## B2 ruthenium aluminide (space group Pm-3m)
PBEsol results
unit-cell parameter a: 2.981 angstrom
ρ_calc: 8.027 g/cm³
average nearest-neighbor distance: 2.582 angstrom
lab value: a = 2.992 Å (quoted from Fleischer et al.), density 7.95 g/cm³ (B2)

## ordered In0.75Ga0.25Te0.375Se0.625 (space group Pm), (001) biaxial strain, ε = -2%
r2SCAN+D3(BJ) results
unit-cell parameter a: 6.912 angstrom
b lattice parameter: 3.979 angstrom
unit cell dimension c: 17.41 angstrom
ρ_calc: 5.570 g/cm³
average nearest-neighbor distance: 2.614 angstrom
distance from gallium to the closest atom in its first coordination shell: 2.481 angstrom

## ordered Hf0.25Zr0.75C (space group C2/m), (010) biaxial strain, ε = +3%
PBE results
unit-cell parameter a: 11.34 angstrom
b lattice parameter: 3.271 angstrom
unit cell dimension c: 5.922 angstrom
ρ_calc: 7.681 g/cm³
average nearest-neighbor distance: 2.361 angstrom
distance from zirconium to the closest atom in its first coordination shell: 2.367 angstrom

## Zr2SiGe (space group Pmn21), -3% biaxial strain in the (001) plane
PBEsol results
unit-cell parameter a: 3.709 angstrom
b lattice parameter: 6.785 angstrom
unit cell dimension c: 5.412 angstrom
ρ_calc: 6.905 g/cm³
average nearest-neighbor distance: 2.576 angstrom
distance from zirconium to the closest atom in its first coordination shell: 2.654 angstrom

## NaGaSiO4 (space group I212121), under 3 GPa
r2SCAN results
unit-cell parameter a: 6.056 angstrom
b lattice parameter: 7.030 angstrom
unit cell dimension c: 7.339 angstrom
ρ_calc: 3.929 g/cm³
average nearest-neighbor distance: 1.746 angstrom
mean bond length between the Na site and its 4 nearest neighbours: 2.201 angstrom

## Hf3Zr2CN4 (space group R3m)
PBEsol results
unit-cell parameter a: 3.213 angstrom
unit cell dimension c: 39.30 angstrom
ρ_calc: 11.15 g/cm³
average nearest-neighbor distance: 2.257 angstrom
distance from hafnium to the closest atom in its first coordination shell: 2.228 angstrom
longest Hf–neighbour distance in the first coordination sphere: 2.299 angstrom

## ordered GaSe0.75S0.25 (space group P3m1), (0001) biaxial strain, ε = +1%
PBE+D3(BJ) results
unit-cell parameter a: 3.775 angstrom
unit cell dimension c: 15.63 angstrom
ρ_calc: 4.717 g/cm³
average nearest-neighbor distance: 2.451 angstrom
distance from gallium to the closest atom in its first coordination shell: 2.405 angstrom
longest Ga–neighbour distance in the first coordination sphere: 2.482 angstrom

## InAlS3 (space group R3c)
PBE results
unit-cell parameter a: 6.369 angstrom
unit cell dimension c: 17.02 angstrom
ρ_calc: 3.965 g/cm³
average nearest-neighbor distance: 2.445 angstrom
distance from sulfur to the closest atom in its first coordination shell: 2.416 angstrom
longest S–neighbour distance in the first coordination sphere: 2.715 angstrom